{"compound": "double perovskite Ba2NiMoO6", "space_group": "Fm-3m", "method": "sX-LDA", "computed bandgap energy [eV]": 3.44}
{"compound": "Cu₂SO₃", "space_group": "P2₁/c", "system": "(010) biaxial strain, ε_∥ = +1.6%, ε_⊥ = 0", "method": "DFT-PBEsol", "computed bandgap energy [eV]": 1.67}
{"compound": "HfPdSi", "space_group": "Pnma", "system": "(001) biaxial strain, ε = +3%", "method": "HSE03", "computed bandgap energy [eV]": 0.00}
{"compound": "InCl3", "system": "sheet", "method": "GW (G₀W₀@r2SCAN)", "computed bandgap energy [eV]": 7.38}
{"compound": "N", "space_group": "P1̄", "experimental value": "N2 (Pa-3): optical gap = 8.5 eV (film, 6 K, VUV absorption)", "method": "r2SCANh", "computed bandgap energy [eV]": 8.40}
{"compound": "Na₂CrO₄", "space_group": "R3̄", "method": "DFT-PBEsol", "computed bandgap energy [eV]": 2.94}
{"compound": "HfPt₂", "space_group": "I4/mmm", "method": "DFT-HSE06", "computed bandgap energy [eV]": 0.00}
{"compound": "FeCSi", "space_group": "C2/m", "system": "moments aligned ferromagnetically", "method": "TM", "computed bandgap energy [eV]": 0.00}
{"compound": "Ga3Sc5N7P", "space_group": "P3m1", "method": "DFT-HSE06", "computed bandgap energy [eV]": 0.61}
{"compound": "InAl₅P₆", "space_group": "C222", "system": "(001) biaxial strain, ε = -1.5%", "method": "HSE06@PBE", "computed bandgap energy [eV]": 2.19}
{"compound": "Lu₄ZrAg₅", "space_group": "P4/mmm", "method": "r2SCAN+SOC", "computed bandgap energy [eV]": 0.00}
{"compound": "Mg₃BN₃", "space_group": "P4/mmm", "system": "(001) biaxial strain, ε = -1%", "method": "DFT-HSE06", "computed bandgap energy [eV]": 1.43}